| Compound | Space group | Case | experiment | Functional | Result |
|---|---|---|---|---|---|
| gadolinium oxytelluride | I4/mmm, no. 139 | - | - | r²SCAN | density 7.95 g/cm³; energy above competing phases -146 meV/atom; cohesive energy 6.39 eV/atom |
| Sn₂IrCa | Cmcm, no. 63 | - | - | time-dependent r2SCAN | main peak of electron energy loss by TDDFT 15.5 eV |
| Y₂Se | R-3m, no. 166 | - | - | r²SCAN | volume 28.1 Å³/atom |
| CuPt-ordered GaAlAs2 | R3m | - | - | HSE06 with independent particles, at long wavelengths | long-wave birefringence by independent particles on HSE06's bands 0.008; long-wave refractive index by independent particles on HSE06's bands 2.97 |
| HfSnO4 | Cmmm | - | - | Boltzmann equation in the hybrid HSE06 | share of the lattice thermal conductivity that is tunnelling between modes at 300 K by the Boltzmann equation in HSE06 1.08 %; ratio of the lattice thermal conductivity in HSE06 at 300 K in the best direction to that in the worst 1.88; lattice thermal conductivity in HSE06 at 300 K in the worst direction 25.55 W/(m K); mean width of the phonons, as a share of their frequency, in HSE06 at 300 K 1.0 %; mean lattice thermal conductivity at 300 K by the Boltzmann equation in HSE06 33.86 W/(m K) |
| ordered Ga₀.₅Al₀.₅Sb | R3m, no. 160 | temperature: 300 | - | Boltzmann equation in PBEsol | mean lattice thermal conductivity at 300 K by the Boltzmann equation in PBEsol 31.30 W/(m K); lattice thermal conductivity in its worst direction at 300 K by the Boltzmann equation in PBEsol 29.62 W/(m K); ratio of the best direction's lattice thermal conductivity to the worst's at 300 K by the Boltzmann equation in PBEsol 1.09; mean width of the phonons, as a share of their frequency, at 300 K by the Boltzmann equation in PBEsol 0.47 %; share of the lattice thermal conductivity that is tunnelling between modes at 300 K by the Boltzmann equation in PBEsol 0.16 % |
| WNb₂Ba₄O₁₂ | R3m, no. 160 | - | - | r2SCANh | static dielectric constant 140.8 |
| Cu₂Mg(10-12) slab | P6₃/mmc, no. 194 | - | - | r²SCAN | surface energy 1.39 J/m2 |
| AgCuIn2Te2Se2 | C2 | (110) surface | - | r2SCAN+rVV10 | surface energy 0.47 J/m2 |
| AgGaTeSe | Cc | temperature: 300 | - | r²SCAN | lattice thermal conductivity along c at 300 K by the Boltzmann equation in r2SCAN 1.09 W/(m K) |
| Zn₂RhBa₃ | Pnma, no. 62 | - | - | r2SCAN, with independent particles | film's extinction coefficient k at 193 nm 1.16; film's refractive index n at 193 nm 0.95 |
| GaS | R-3m | - | - | r2SCAN+rVV10 | lattice thermal conductivity in its best direction at 300 K by the Boltzmann equation in r2SCAN 33.02 W/(m K) |
| chalcopyrite cadmium silicon arsenide | I-42d, no. 122 | - | - | r2SCAN+rVV10 | lattice thermal conductivity along a at 300 K by the Boltzmann equation in r2SCAN 7.70 W/(m K); lattice thermal conductivity along b at 300 K by the Boltzmann equation in r2SCAN 7.70 W/(m K); lattice thermal conductivity along c at 300 K by the Boltzmann equation in r2SCAN 6.83 W/(m K); free path beyond which half of the heat is carried at 300 K by the Boltzmann equation in r2SCAN 197.6 nm; mean lattice thermal conductivity with one isotope of each element at 300 K by the Boltzmann equation in r2SCAN 7.52 W/(m K); share of the heat-carrying phonons' scattering that is by four-phonon collisions at 300 K by the Boltzmann equation in r2SCAN 15.7 % |
| ScY₂Ge₂ | P4/mbm, no. 127 | - | - | linear response in r2SCAN | electron-phonon coupling λ in r2SCAN 0.60 |
| chalcopyrite zinc tin arsenide(211) slab | - | - | - | r²SCAN | surface energy 0.69 J/m2 |
| ordered ZnSe₀.₈S₀.₂ | R3m, no. 160 | - | - | r²SCAN | lattice thermal conductivity along a at 300 K by the Boltzmann equation in r2SCAN 15.65 W/(m K); lattice thermal conductivity along b at 300 K by the Boltzmann equation in r2SCAN 15.65 W/(m K); lattice thermal conductivity along c at 300 K by the Boltzmann equation in r2SCAN 13.37 W/(m K); free path beyond which half of the heat is carried at 300 K by the Boltzmann equation in r2SCAN 216.9 nm; mean lattice thermal conductivity with one isotope of each element at 300 K by the Boltzmann equation in r2SCAN 15.51 W/(m K); share of the heat-carrying phonons' scattering that is by four-phonon collisions at 300 K by the Boltzmann equation in r2SCAN 14.0 % |
| Na2SO3 | P-3 | - | - | r2SCAN+U+rVV10 | calculated band gap 5.37 eV |
| Ga₂MgTe₄ | I-4, no. 82 | - | - | phonons at Γ and the response to a field (r2SCAN+rVV10) | static permittivity, as AMSET was given it 10.3; polar phonon's effective energy 25 meV |
| calcium tellurate | Pbcn, no. 60 | - | - | r²SCAN | lattice thermal conductivity along a at 300 K by the Boltzmann equation in r2SCAN 4.95 W/(m K); lattice thermal conductivity along b at 300 K by the Boltzmann equation in r2SCAN 4.23 W/(m K); lattice thermal conductivity along c at 300 K by the Boltzmann equation in r2SCAN 7.73 W/(m K); free path beyond which half of the heat is carried at 300 K by the Boltzmann equation in r2SCAN 52.6 nm; mean lattice thermal conductivity with one isotope of each element at 300 K by the Boltzmann equation in r2SCAN 5.70 W/(m K); share of the heat-carrying phonons' scattering that is by four-phonon collisions at 300 K by the Boltzmann equation in r2SCAN 3.7 % |
| Sc2SbS | R-3m | - | - | r2SCAN, intrinsic part, bands filled at 300 K | spin Hall conductivity in r2SCAN -37 ħ/e S/cm; spin Hall conductivity in r2SCAN with the spin along its own flow 20 ħ/e S/cm |
| B20 manganese monosilicide | - | gap: HSE06, wavelength: 248, period: 100, width: 30, height: 150 | - | Meep, on r2SCAN | wire-grid extinction ratio at 248 nm 45.1 dB; wire-grid transmittance at 248 nm 38 % |
| zinc-blende ZnPo | - | - | volume 31.39 Å³/atom (diffraction) | r²SCAN | volume 31.9 Å³/atom |
| Nb₂Cu₃O₈ | P-1, no. 2 | - | - | r2SCAN+U | shear modulus 55 GPa; Young's modulus 143 GPa |
| CoTi₄Sb₂(110) slab | I4/mcm, no. 140 | - | - | r2SCAN+rVV10 | work function 5.00 eV |
| GaMn₃V₂ | Cmmm, no. 65 | - | - | r²SCAN | volume 13.7 Å³/atom |
| Ga₂Si₂O₇ | P2₁/c, no. 14 | - | - | r2SCAN, of the electrons alone, at long wavelengths | birefringence 0.033; refractive index 1.742 |
| Bi₃SnPt₂ | P2₁, no. 4 | - | - | r2SCAN+rVV10 | width of the hyperbolic range of photon energy 0.00 eV; chroma C* 1; lightness L* 83.8; redness a* 0.00; yellowness b* -1; least plasma energy over polarisations 3.16 eV |
| Sc₄GeTe₄ | C2/m, no. 12 | - | - | r²SCAN | free path beyond which half of the heat is carried at 300 K by the Boltzmann equation in r2SCAN 58.4 nm; share of the heat-carrying phonons' scattering that is by four-phonon collisions at 300 K by the Boltzmann equation in r2SCAN 5.0 % |
| LiZr3In4 | I4/mmm | spin-orbit: if heavy | - | isotropic Eliashberg theory in r2SCAN | superconducting temperature by isotropic Eliashberg theory in r2SCAN, with any correction for spin-orbit coupling 0.0 K |
| ZnMg₂Te₃ | Cc, no. 9 | - | - | r2SCAN's bands fitted to HSE06's (with spin-orbit coupling) | band gap of the bands used, in HSE06 with spin-orbit coupling 2.65 eV |
| Y2HgO4 | C2/m | - | - | r²SCAN | lattice thermal conductivity along a at 300 K by the Boltzmann equation in r2SCAN 5.17 W/(m K); lattice thermal conductivity along b at 300 K by the Boltzmann equation in r2SCAN 5.12 W/(m K); lattice thermal conductivity along c at 300 K by the Boltzmann equation in r2SCAN 4.89 W/(m K); free path beyond which half of the heat is carried at 300 K by the Boltzmann equation in r2SCAN 44.4 nm; mean lattice thermal conductivity with one isotope of each element at 300 K by the Boltzmann equation in r2SCAN 4.81 W/(m K); share of the heat-carrying phonons' scattering that is by four-phonon collisions at 300 K by the Boltzmann equation in r2SCAN 6.9 % |
| Ca₃N | P6₃/mcm, no. 193 | - | - | r2SCAN+rVV10 | magnetic moment 0.00 μB/atom |